First-principles data

We ran WC on IrPt (R3̄m, No. 166) and found that its density of states within about 0.2 eV of the Fermi energy is 1.340 states/eV per atom and its mean Fermi velocity ⟨v_F⟩ is 4.805 10⁵ m/s.
When ordered InP₀.₂₅As₀.₇₅ (I2₁2₁2₁, No. 24) is calculated with DFT-PBEsol, the energy per atom referenced to the P4̄m2 atomic arrangement is -0.956 meV/atom.
When Fe₄CoNi (Pm, No. 6) (under +6.75% shear between [100] and [010]) is calculated with rSCAN, the magnetization M is 2.22 μB/atom.
We ran DFT-PBE on Mo3C2P (R32) (+2% biaxial strain in the (0001) plane) and found that its strain component in the direction normal to (0001) is -1.104 %.
Experimentally, unstrained MoGe2 (Pnma) has a volume of 15.65 Å³/atom (diffraction). When beta-MoGe₂ (biaxial ε_∥ = +0.5%, (001) plane) is calculated with DFT-PBEsol, the atomic volume is 14.9 A^3/atom.
We ran GFN1-xTB (tight binding) on GaIn₆P₇ (R3m, No. 160) (biaxial ε_∥ = -2.4%, (0001) plane) and found that its atomic volume is 25.1 A^3/atom.
When HfWO5 (Pm) is calculated with PET-OMat-S (machine-learned potential), the Voigt–Reuss–Hill shear modulus is 61.89 GPa, the E_Hill is 158.0 GPa, the Voigt-Reuss-Hill Poisson ratio ν_VRH is 0.277, the polycrystalline longitudinal sound velocity is 5.221 km/s, the polycrystalline shear wave velocity is 2.902 km/s and the elastic Debye temperature θ_D is 396.6 K.
When Au₃Ag₂Cu₂Al₂ (P3m1, No. 156) is calculated with DFT-PBEsol, the density of states within about 0.2 eV of the Fermi energy is 0.280 states/eV per atom.
In the lab, unstrained CdS (greenockite, P63mc) shows a band gap of 2.4 eV. We ran PBE0 on CdS (F4̄3m, No. 216) (at the lattice parameters of CdSe) and found that its computed minimum direct band gap is 2.349 eV.
In the lab, CaCl2 (Pnnm) shows a static permittivity of 10.5 (deformed rutile). When hydrophilite (CaCl₂) is calculated with DFT-PBEsol, the static ε_r is 7.1.
When GaAl5P6 (Cm) (-2.4% uniaxial strain along [010], other dimensions held) is calculated with DFT (LDA), the reciprocal of the direction-averaged inverse hole effective mass is 0.310 m₀.
As measured, unstrained CdCr2S4 (Fd-3m) has a saturation moment per atom of 0.8286 μB (single crystal, 4.5 K, SQUID magnetometry at 1 T). We ran DFT-PBE on spinel CdCr₂S₄ (Fd3̄m, No. 227) (biaxial ε_∥ = +0.5%, (001) plane) and found that its magnetization M is 0.86 μB/atom.
When ordered Hf₀.₂₅Zr₀.₅Ti₀.₂₅N (Pmm2, No. 25) ((001) biaxial strain, ε_∥ = +2%, ε_⊥ = 0) is calculated with DFT-r2SCAN (remark: doubtful: the k-mesh, or the interpolation on it, may be too coarse), the density of states within about 0.2 eV of the Fermi energy is 0.303 states/eV per atom.
We ran DFT-PBE on ordered Sc₀.₅Al₀.₅N (I4̄2d, No. 122) (remark: doubtful: it includes the strain energy of another functional's geometry) and found that its ΔE relative to P6̄m2 is -37.39 meV/atom.
We ran DFT-PBEsol on Ba2YNbO6 (P4/mmm) and found that its average electron effective mass is 0.69 m₀.
We ran HSE06@PBE on ordered MoS₁.₅Se₀.₅ (P2₁/m, No. 11) and found that its computed minimum direct band gap is 1.847 eV.
When ordered YSc₀.₅In₀.₅N₂ (I4̄m2, No. 119) (biaxial ε_∥ = +3%, (001) plane) is calculated with DFT-PBE, the unit cell dimension a is 4.936 Å, the cell parameter along the c axis is 9.273 Å, the density ρ is 5.785 g/cm^3, the mean nearest-neighbour distance is 2.293 Å, the shortest N–X distance (X in the first shell) is 2.225 Å and the maximum first-shell bond length around nitrogen is 2.470 Å.
When CdMnSe₂ (Cm, No. 8) (ε_[001] = +2.25%, uniaxial) is calculated with DFT-PBEsol, the computed electronic band gap is 0.79 eV.
When C15 LaNi2 (Fd-3m) (+0.5% biaxial strain in the (111) plane) is calculated with DFT (LDA), the density of states within about 0.2 eV of the Fermi energy is 0.572 states/eV per atom.
When Ru (P63/mmc) is measured, the volume is 13.57 Å³/atom (diffraction). When fcc Ru is calculated with DFT-PBEsol, the atomic volume is 13.4 A^3/atom.
When Ca₂LaGeP (P4mm, No. 99) is calculated with SevenNet-0 (machine-learned potential) (remark: doubtful: it relaxed to a cell whose proportions differ from the given one's by over 8%), the bulk elastic modulus is 33 GPa.
We ran DFT-PBEsol on BeSiCO (Amm2, No. 38) and found that its atomic volume is 9.2 A^3/atom.
When Al5P4Bi (I-4) is calculated with GFN1-xTB (tight binding), the elastic stiffness coefficient c44 is 37.53 GPa.
When Li₃Bi (P6₃/mmc, No. 194) is calculated with DFT-PBE (remark: doubtful), the static ε_r is 14.5.